Calculated properties

Compound & Space group & System & Functional & Remark & Result & observed \\
\hline
Pb$_4$S$_2$SeTe & C2/m & - & DFT-PBEsol & without LO-TO splitting & highest Γ-point phonon frequency 187 cm^-1 & - \\
quartz-type GeO$_2$(0001) surface & - & 9.5-Å-thick slab & rSCAN & - & VBM depth below vacuum 8.73 eV & - \\
BP & P6$_3$/mmc & two-dimensional (2D) nanosheet, 3 layers thick & r²SCAN+rVV10 & - & VBM depth below vacuum 5.32 eV & - \\
PtSnSe$_4$ & C2/m & two-dimensional (2D) nanosheet, 1-layer-thick film & hybrid DFT (HSE06) & - & VBM depth below vacuum 6.07 eV & - \\
SnCs$_2$I$_6$(111) surface & Fm$\bar{3}$m & 20.0-Å-thick slab & DFT (r2SCAN) & - & surface formation energy 0.07 J m⁻² & - \\
PtCaSi$_3$ & I4mm & Sr substitutional on Ca, site fraction 1/5 & DFT (r2SCAN) & - & ΔE$_{sub}$ 0.00 eV & - \\
Ni$_3$CoSi$_8$ & Pm$\bar{3}$m & Al substitutional on Si, Al doping level: 6.25% & DFT-PBEsol & - & electronic density of states near the Fermi level (within about 0.4 eV) 0.187 states/eV per atom & - \\
ZrGeSi(110) surface & F222 & 4.4-Å-thick slab & DFT-PBE & - & calculated bandgap energy 0.00 eV & - \\
Pb$_3$SrS$_2$Se$_2$ & R$\bar{3}$m & Ag substitutional on Sr, site fraction 1/4 & DFT-PBEsol & - & lattice parameter a 4.217 Å; c-axis length 41.68 Å; average bond length at the dopant site (6 nearest neighbors) 2.924 Å; atomic volume change ΔΩ/Ω$_0$ -2.634 % & - \\
matlockite-type SrFCl(100) surface & - & 10.4-Å-thick slab & DFT-PBE & - & average distance from each atom to its closest neighbor 2.634 Å; slab thickness between the outermost nuclei 8.818 Å; shortest nearest-neighbor distance 2.361 Å & - \\
GeSi$_2$N$_4$ & Pm & Sb substitutional on Ge (site 1 of 2), site fraction 1/4 & DFT (LDA) & doubtful: the moment doesn't fit the electron count, so bands are partly filled on this k-mesh & net spin magnetisation per cell 0.583 μB; max. atomic spin moment m$_s$ 0.096 μB & - \\
AgP$_2$ & P2$_1$/c & - & DFT-PBEsol & - & lattice parameter a 6.146 Å; b-axis length 5.025 Å; c-axis length 7.768 Å & a = 6.217, b = 5.059, c = 7.806 Å (on the paper's own axes) \\
cubic Hf$_3$N$_4$ & I$\bar{4}$3d & neutral native N interstitial, 28 atoms per supercell & DFT-PBEsol & - & net spin magnetisation per cell 1 μB; max. atomic spin moment m$_s$ 0.145 μB & - \\
GeSc$_2$Se$_2$Te$_2$ & Imm2 & - & DFT-PBE & - & cell volume per atom 26.8 Å³ per atom & - \\
VNbSe4 & Cmmm & (100) surface, 8.7 Å film & DFT-PBEsol & doubtful & total magnetic moment per atom 0.24 μB per atom & - \\
BiZnCaF & P4/nmm & neutral H interstitial defect, 32-atom cell, chemical potentials of the pure elements & DFT (LDA) & doubtful: it includes the strain energy of another functional's geometry & E$_f$ 0.23 eV & - \\
Zn$_2$BeS$_3$(11$\bar{2}$0) surface & P3m1 & 7.3-Å-thick slab & DFT (LDA) & - & electron affinity χ 3.58 eV & - \\
Bi2InSbTe6 & Pm & sheet, 1 layer & r²SCAN+D3(BJ) & doubtful & VBM depth below vacuum 5.51 eV & - \\
GaScYN$_3$ & P3m1 & O substitutional on N (next to 3 Ga and 3 Y), doped at 1 in 12, biaxially strained by -3% in the (0001) plane & DFT-PBE & - & ΔE$_{sub}$ -2.95 eV & - \\
Al$_2$Mg$_3$O$_6$ & R3m & Ag substitutional on Mg (site 2 of 3), site fraction 1/12 & DFT-PBEsol & - & ΔE$_{sub}$ 6.50 eV & - \\
Cu$_4$BN$_2$Cl & P4/mmm & neutral vacant B site, 32-atom cell, chemical potentials of the pure elements & PET-OMat-S (machine-learned potential) & - & E$_f$ 1.56 eV & - \\
CoSe & P4/nmm & two-dimensional (2D) nanosheet, 2 layers thick & PBE+D3(BJ) & doubtful: the average over energy may be far from the value at the Fermi level itself, and can even change the other way & electronic density of states near the Fermi level (within about 0.2 eV) 1.198 states/eV per atom & - \\
Al$_3$Ga$_2$P$_4$As(010) surface & Cm & 7.8-Å-thick slab & revPBE & - & VBM depth below vacuum 5.37 eV & - \\
Ga$_2$NP(11$\bar{2}$0) surface & R3m & 3.6-Å-thick slab & DFT-PBEsol & - & electron affinity χ 3.47 eV & - \\